Experimentally, Fe3Ge (P63/mmc) has an ordered moment of 2 μB (hexagonal kagome, Mn3Sn type, for Fe). We ran r2SCAN+SOC on D019 Fe3Ge (space group P63/mmc) and found that its mean density of states in a window of roughly ±0.2 eV centred on EF is 0.532 states/eV per atom, its maximum spin magnetic moment on a single atom is 2.516 μ_B and its magnitude of the largest atomic orbital magnetic moment is 0.049 μ_B.
We ran PBEsol on hafnium disulphide (HfS2) (space group No. 137) and found that its cell volume per atom is 19.8 A^3/atom.